face-centered cubic aluminium by vdW-DF3-opt2 => single-crystal elastic constant C33 111 GPa, single-crystal elastic constant C44 30.4 GPa, single-crystal elastic constant C66 30.4 GPa [measured: C44 29 GPa (face-centred cubic, literature experiment)]
B2 TmZn by r2SCAN+D4 => single-crystal elastic constant C33 109 GPa, single-crystal elastic constant C44 57.7 GPa, single-crystal elastic constant C66 57.7 GPa [measured: C44 52.2 GPa (300 K)]
orthorhombic beryllium silicon nitride (space group Pna2$_1$, No. 33) by r2SCAN+D4 => single-crystal elastic constant C33 552 GPa, single-crystal elastic constant C44 170 GPa, single-crystal elastic constant C66 198 GPa
rhombohedral BiFeO3 (space group R3c) by optB88-vdW => single-crystal elastic constant C33 142 GPa, single-crystal elastic constant C44 35.5 GPa, single-crystal elastic constant C66 44.8 GPa [measured: C44 40 GPa (by acoustic pump-probe spectroscopy, on a single crystal)]
B1 titanium monocarbide by MS2 => single-crystal elastic constant C33 560 GPa, single-crystal elastic constant C44 184 GPa, single-crystal elastic constant C66 184 GPa [measured: C44 175 GPa]
β-sulfate of potash by vdW-DF-cx => single-crystal elastic constant C33 53.4 GPa, single-crystal elastic constant C44 13.3 GPa, single-crystal elastic constant C66 19.3 GPa
grossular (Ca$_3$Al$_2$Si$_3$O$_{12}$) by HSEsol => single-crystal elastic constant C33 334 GPa, single-crystal elastic constant C44 106 GPa, single-crystal elastic constant C66 106 GPa [measured: C44 104.6 GPa (grossular, garnet, single crystal, 298 K, 99 mol% grossular)]
γ′-trinickel aluminide by r2SCAN+D3 => single-crystal elastic constant C33 287 GPa, single-crystal elastic constant C44 162 GPa, single-crystal elastic constant C66 162 GPa [measured: C44 125 GPa (L1_2, single crystal, 298 K)]